Compound  Space group  Case  Method  Result  experimental value
silver sulfide iodide  R3, no. 146  -  HSE06+D3  energy of formation -0.15 eV/atom  -
Ca$_{7}$Sb$_{3}$ON  Cmcm, no. 63  -  r2SCAN+rVV10  volume 24.2 Å³/atom  -
CoO8W2Zn  P2, #3  -  r2SCAN+U  calculated band gap 2.69 eV  -
perovskite potassium vanadium trifluoride  Pm-3m, no. 221  -  r2SCAN meta-GGA  net moment 0.00 μB/atom  -
CaFeRh2B2  Cmmm  -  DFT (PBE)  density 7.15 g/cm³; energy above competing phases 66 meV/atom; cohesive energy 5.59 eV/atom; states at Fermi level 0.34 per eV per atom  -
CrNiGe  Pnma, no. 62  -  r2SCAN meta-GGA  density 7.57 g/cm³; energy above competing phases -42 meV/atom; cohesive energy 4.22 eV/atom; states at Fermi level 0.68 per eV per atom  -
Cu(BF4)F2  C2/m  -  r2SCAN meta-GGA  net moment 0.00 μB/atom  -
CrWO$_{3}$  R32, no. 155  -  r2SCAN+U  calculated band gap 2.34 eV  -
BaBe$_{5}$P$_{4}$  I-4m2, no. 119  -  r2SCAN meta-GGA  calculated band gap 0.15 eV  -
Cs$_{3}$TaTe$_{4}$  R3c, no. 161  -  DFT (PBE)  net moment 0.00 μB/atom  -
Ba2MnFeO5  Aem2  -  r2SCAN meta-GGA  largest atomic moment 3.60 μB; magnetisation 0.00 T; lead of parallel spins over the best other order -149 meV per magnetic atom  -
MnPtBe2  F-43m  -  r2SCAN meta-GGA  calculated band gap 0.00 eV  -
Ca$_{2}$CrSbO$_{6}$  P2$_{1}$/m, no. 11  -  r2SCAN+U  net moment 0.00 μB/atom  Ca2CrSbO6 (P21/c): saturation moment per atom = 0.235 μB (polycrystal, 2 K, magnetization)
Li$_{3}$Mn$_{5}$N$_{4}$  Cm, no. 8  -  r2SCAN meta-GGA  energy of formation -0.48 eV/atom  -
Ca5Ti5Ge2F38  P-1  -  r2SCAN+U  volume 15.3 Å³/atom  -
RbCaO$_{3}$(O$_{2}$)$_{2}$  Pm, no. 6  -  r2SCAN meta-GGA  volume 15.7 Å³/atom  -
Gd$_{2}$YbSnC  P4/mmm, no. 123  -  r2SCAN meta-GGA  density 8.62 g/cm³; energy above competing phases -40 meV/atom; cohesive energy 4.87 eV/atom; states at Fermi level 0.78 per eV per atom  -
lithium zinc vanadate  I2$_{1}$2$_{1}$2$_{1}$, no. 24  -  HSE06 hybrid DFT  calculated least direct gap 4.84 eV  -
CaIr$_{2}$Ge$_{2}$  I4/mmm, no. 139  -  DFT (PBE)  density 10.31 g/cm³; energy above competing phases -88 meV/atom; cohesive energy 5.46 eV/atom; states at Fermi level 0.27 per eV per atom  -
CaLaCo$_{2}$O$_{6}$  P2$_{1}$, no. 4  -  r2SCAN meta-GGA  density 6.13 g/cm³; cohesive energy 5.51 eV/atom; states at Fermi level 0.36 per eV per atom  -
θ-Al2O3  C2/m  -  r2SCAN meta-GGA  volume 9.3 Å³/atom  volume = 9.37 Å³/atom (diffraction)
V$_{2}$CN  R-3m, no. 166  non-spin-polarized  r2SCAN meta-GGA  bulk modulus 323 GPa  -
CaCs2HfTe4  I-42m, #121  -  r2SCAN+rVV10  net moment 0.00 μB/atom  -
Hf2PS2  P63/mmc  -  r2SCAN+rVV10  energy of formation -1.61 eV/atom  -